Computed values

Compound  Symmetry  measured  Theory  Calculated bandgap energy [eV]
YZnAsO  R-3m  YZnAsO (P4/nmm): band gap = 1.9 eV (optical)  r²SCAN  1.12